C2BrNO (#2)
functional: SG4
electron effective mass m*: 4.81 m_e

NiCu2 (#164)
functional: DFT (LDA)
remark: without LO-TO splitting
maximum zone-center phonon frequency (no LO-TO splitting): 274 cm^-1

OsAsSb (#31)
functional: DFT (r2SCAN)
a-axis lattice constant: 3.147 Å
unit cell dimension b: 5.694 Å
unit-cell edge length c: 6.469 Å
ρ: 11.08 g/cm^3
nearest-neighbor distance averaged over all atoms: 2.530 Å

KNa2Bi (#225)
functional: B3PW91
calculated energy gap: 0.99 eV

HfAgGa (#187), on the lattice of HfAgSi
functional: mBEEF
calculated energy gap: 0.00 eV

NaCuC2 (P4/mmm)
functional: DFT (r2SCAN)
ρ: 2.692 g/cm^3
nearest-neighbor distance averaged over all atoms: 1.757 Å
a-axis lattice constant: 3.725 Å
unit-cell edge length c: 4.913 Å
⟨d⟩ from the Na site to its 8 NNs: 2.707 Å
experiment: a = 3.766 Å (X-ray powder diffraction)

LaYMo2N6 (#38)
functional: hybrid DFT (HSE06)
calculated direct band gap: 2.010 eV

VW2C2 (Immm)
functional: SevenNet-l3i5 (machine-learned potential)
polycrystalline shear modulus in the Voigt-Reuss-Hill approximation: 73.98 GPa
isotropic Young's modulus in the Voigt–Reuss–Hill (VRH) scheme: 203.2 GPa
νH: 0.373
longitudinal wave speed cL in a polycrystal: 5.294 km s⁻¹
S-wave velocity of the polycrystalline material: 2.382 km s⁻¹
Debye characteristic temperature from elastic data: 356.7 K